compound & symmetry & case & functional & result & experiment \\
\hline
Ag2In & Cm & +1.2% biaxial strain in the (001) plane & r2SCAN meta-GGA & electronic DOS in a window of about ±0.2 eV centered on the Fermi energy 0.227 states/eV per atom; E_strained − E_unstrained 2.168 meV/atom; direction-averaged in-plane stress σip (positive for tension) 1.383 GPa & - \\
K3LiCr2O8 & P-3m1 & - & HSE06 hybrid DFT & calculated electronic band gap 4.24 eV & - \\
BaSrRu2O6 & Amm2 & under biaxial strain of -1.5% in the (100) plane & MACE-MPA-0 (machine-learned potential) & E_strained − E_unstrained 4.429 meV/atom; direction-averaged in-plane stress σip (positive for tension) -3.600 GPa & - \\
Tl3VSe4 & I-43m & under biaxial strain of -1.5% in the (001) plane & GGA-PBEsol & volumetric mass density 7.425 g cm⁻³; average nearest-neighbor distance 2.584 Å; shortest Se–neighbor distance in the first coordination shell 2.273 Å; maximum first-shell Se–neighbour separation r_max 2.273 Å; strain perpendicular to the (001) plane 0.971 % & - \\
Ba3SrTa2O9 & P6_3/mmc & - & r2SCAN meta-GGA & hole effective mass mh* harmonically averaged over directions 2.625 m_0 & - \\
2H-silicon & - & under biaxial strain of +3.6% in the (0001) plane & spline MEAM (force field) & volume 21.2 A^3/atom & unstrained Si (Fd-3m): volume 20.02 Å³/atom (298 K, diffraction) \\
hafnium monosilicide (HfSi) & Cmcm & - & PET-MAD-S 1.6 (machine-learned potential) & total energy with respect to the Cmmm structure -9.20 meV/atom & - \\
MgPtMnO4 & Imma & nonmagnetic calculation & GGA-PBEsol & a-axis lattice constant 5.347 Å; lattice parameter b 5.806 Å; unit-cell parameter c 10.06 Å; volumetric mass density 7.199 g cm⁻³; average nearest-neighbor distance 1.945 Å & - \\